Computed values

Within DD-RSH-CAM with spin-orbit coupling, trigonal BiSCl (space group P-3m1) is found to have an offset of the lowest direct gap above the band gap calculated with DD-RSH-CAM of 0.00 eV.
tetragonal CaBeGe (space group P4/nmm) was studied in r2SCAN, where its density ρ equals 3.62 g/cm^3, its energy above the lowest-energy combination of other phases equals 66 meV per atom, its cohesive energy equals 3.70 eV/atom and its electronic density of states at the Fermi level N(EF) equals 0.10 per eV per atom.
Within r2SCAN, hexagonal ErAcAl4 (space group P6/mmm) is found to have a ΔEf of -0.48 eV/atom.
KBa2NbO5 (space group I4/mcm) was studied in r2SCAN, where its density ρ equals 4.82 g/cm^3, its energy above the lowest-energy combination of other phases equals 94 meV per atom and its cohesive energy equals 5.62 eV/atom.
GaSb with 10% AlSb, doped with 10^18.5 cm⁻³ Cd, grown at 525 °C with anion share 0.2 was studied in VASP (PBEsol) (remark: in holes, at the solubility limit), where its doping limit in cm⁻³ (log10) equals 19.96.
orthorhombic ZnTaF7 (space group Imma) was studied in r2SCAN, where its magnetic moment per atom equals 0.00 Bohr magnetons per atom.
Within r2SCAN+rVV10, orthorhombic AlSbO4 (space group Pnc2) is found to have a density ρ of 5.88 g/cm^3 and a cohesive energy of 5.34 eV/atom.
hexagonal YBeGe (space group P63/mmc) was studied in r2SCAN+rVV10, where its ΔEf equals -0.78 eV/atom.
Within HSE06+D3, monoclinic TaOCl2 (space group C2/m) is found to have a calculated Eg of 1.82 eV.
the S center in Al42In6N48 was studied in HSE (32% exact exchange), where its excess energy over the unstrained binary constituents equals 69 meV per cation.
The (010) surface of LaBi3O4I4 (space group Amm2) was studied in r2SCAN+rVV10, where its electron affinity (semilocal DFT) equals 3.80 eV and its ionization potential (semilocal DFT) equals 5.86 eV.
Within PBE, hexagonal PdBi(10-10) surface (space group P63/mmc) is found to have a work function Φ of 4.13 eV.
a crystal of InP with zinc doping of 10^18.3 per cm³, thermally annealed at 475 °C following 475 °C growth at anion share 0 under hydrogen at 10^−1 bar was studied in VASP (PBEsol with hybrid band edges), where its log10 hole carrier concentration (cm-3) equals 16.82, its acceptor depth equals 0.0341 eV, its log10(compensating charge concentration [cm^-3]) equals 17.92 and its supersaturation of the dopant equals -0.0619 eV.
arsenic-doped ZnTe with a dopant concentration of 10^19.9 cm⁻³, grown at 700 °C and anion share 0.3 was studied in VASP (PBEsol) (remark: in holes, at the solubility limit), where its doping limit in cm⁻³ (log10) equals 20.08.
MgZrAs2H (space group P1) (no spin) was studied in r2SCAN, where its density ρ equals 5.13 g/cm^3, its cohesive energy equals 3.71 eV/atom and its electronic density of states at the Fermi level N(EF) equals 0.037 per eV per atom.
ZnBeSe2 (space group I-42d) was studied in r2SCAN+rVV10, where its V/N equals 19.6 Å³/atom.
BaCdOSe (space group P63mc) was studied in r2SCAN+rVV10, where its ΔEf equals -1.90 eV/atom.
Within r2SCAN+rVV10, trigonal Na3NbI2F6 (space group P-3) is found to have a magnetic moment per atom of 0.00 Bohr magnetons per atom.
hexagonal Ba3AsN (space group P63/mmc) was studied in r2SCAN+rVV10, where its V/N equals 29.8 Å³/atom.
In experiments on Ba6Nb2O11 (phase not stated), the density is 5.98 g/cm³. Within r2SCAN, Ba6Nb2O11 (space group Cm) is found to have a density ρ of 5.77 g/cm^3, an energy above the lowest-energy combination of other phases of 46 meV per atom and a cohesive energy of 6.00 eV/atom.
Within VASP (PBEsol), niobium-doped WS2 with a dopant concentration of 10^18 cm⁻³, grown at 900 °C and anion share 0 (remark: an upper limit) is found to have a log10(compensating charge concentration [cm^-3]) of 12.
B1 YS was studied in PBE, where its ΔEf equals -2.03 eV/atom.
orthorhombic Na2SiS3 (space group Cmc21) was studied in HSE06, where its calculated Eg equals 4.19 eV.
tetragonal BaRh2Sb2 (space group I4/mmm) was studied in r2SCAN+rVV10, where its density ρ equals 7.95 g/cm^3, its cohesive energy equals 4.66 eV/atom and its electronic density of states at the Fermi level N(EF) equals 0.68 per eV per atom.
In experiments on Y2S3 (P21/m), the formation enthalpy is -1180 kJ/mol (298 K). orthorhombic Y2S3 (space group Pnma) was studied in r2SCAN+rVV10, where its ΔEf equals -2.43 eV/atom.
The (331) surface of Li2AuSn (space group F-43m) was studied in PBE, where its surface energy equals 0.66 J/m².
Experimentally, LaNbO4 (C2/c) has a band gap of 4.35 eV (monoclinic fergusonite, powder, UV-vis diffuse reflectance). fergusonite LaNbO4 (space group C2/c) was studied in r2SCAN+rVV10, where its calculated Eg equals 4.20 eV.
Within rev-vdW-DF2, rhombohedral Ti2CCl2 (space group R-3m) is found to have an energy barrier for interlayer sliding of 1.03 meV Å⁻² and a sliding energy barrier (higher value if there are two interlayer gaps) of 1.03 meV Å⁻².
Within HSE06, K2PtF4 (space group C2/m) is found to have a calculated Eg (direct) of 4.89 eV.
monoclinic CsNa2BaH5 (space group C2) was studied in r2SCAN, where its density ρ equals 2.90 g/cm^3, its energy above the lowest-energy combination of other phases equals 30 meV per atom and its cohesive energy equals 2.21 eV/atom.
CuGaSe2, doped with 10^18.5 cm⁻³ Li, grown at 650 °C with anion share 1 and copper share 0.75 was studied in VASP (PBEsol with hybrid band edges) (remark: a lower limit), where its log₁₀ solid solubility (cm⁻³) equals 21.50.
Si: the Si(001) surface with 1 Si and 4 H added, structure 31e496 was studied in our DFT code (PBEsol), where its net change in energy since the start equals -0.89 eV.